DFT results

| compound | symmetry | system | method | remark | result | expt. |
|---|---|---|---|---|---|---|
| wurtzite-stannite Cu2HgGeS4 | #31 | - | DFT-PBEsol | - | volume 19.6 Å³ per atom | Cu2HgGeS4 (I-42m): volume 19.84 Å³/atom (diffraction) |
| La2Bi4O8BrCl | #139 | - | DFT-r2SCAN | - | formation energy -2.20 eV per atom | - |
| SrBi2O6 | #162 | 7.5 GPa | DFT-HSE06 | - | electron effective mass 0.39 electron masses | - |
| B2 CuZr | - | +4.5% [111] uniaxial strain, lateral dimensions fixed | MACE-MPA-0 (machine-learned potential) | - | energy relative to the unstrained cell 17.62 meV/atom; uniaxial stress, positive in tension 6.674 GPa | - |
| HfZr2GeS8 | #21 | - | DFT-PBEsol | - | density 4.081 g/cm³; mean distance to the nearest neighbour 2.438 Å; lattice constant a 7.050 Å; lattice constant b 11.37 Å; lattice constant c 7.005 Å; mean distance from the Ge site to its 6 nearest neighbours 2.422 Å | - |
| Au6Cd | #148 | - | OFR2 | - | density of states within about 0.2 eV of the Fermi level 0.267 states/eV per atom | - |
| Au2In2Sn | P-3m1 | - | DFT-PBEsol | doubtful: the k-mesh, or the interpolation on it, may be too coarse | density of states within about 0.2 eV of the Fermi level 0.377 states/eV per atom | - |
| IrGe | #216 | - | MACE-MPA-0 (machine-learned potential) | - | bulk modulus 141 GPa | - |
| CaLaNi4Ge4 | P4/mmm | - | MACE-MPA-0 (machine-learned potential) | without LO-TO splitting | highest zone-center phonon 222 cm⁻¹ | - |
| anti-CdCl2-type cesium oxide | - | - | r2SCAN+D3(BJ) | - | calculated band gap 1.51 eV | band gap 2.0 eV (approximate) |
| Zr3Fe2Cu | #65 | (001) biaxial strain, ε = +1% | DFT-r2SCAN | - | lattice constant a 4.588 Å; lattice constant b 13.71 Å; lattice constant c 3.132 Å; density 7.566 g/cm³; mean distance to the nearest neighbour 2.737 Å; shortest distance from Cu to its first shell of neighbours 2.777 Å | - |
| ordered Ga0.4Al0.6P | #8 | uniaxially strained by -0.75% along [100] | DFT-HSE06 | - | calculated band gap 2.22 eV | - |
| Sr2Ir2Al7Cd | #10 | - | DFT-PBEsol | - | density of states within about 0.4 eV of the Fermi level 0.388 states/eV per atom; shear modulus (Hill average) 42.34 GPa; Young's modulus (Hill average) 106.4 GPa; Poisson's ratio (Hill average) 0.257; longitudinal speed of sound in a polycrystal 4.668 km/s; transverse speed of sound in a polycrystal 2.670 km/s | - |
| Ca2MgRhO6 | R-3 | - | DFT-r2SCAN | - | formation energy -2.22 eV per atom | - |
| zinc telluride | #181 | (10-10) biaxial strain, ε = -1% | DFT-HSE06 | - | volume 25.8 Å³ per atom | unstrained ZnTe (F-43m): volume 28.08 Å³/atom (diffraction) |
| KAuCdS2 | #13 | uniaxially strained by -0.5% along [100] | DFT-PBEsol | - | calculated smallest direct gap 2.400 eV | - |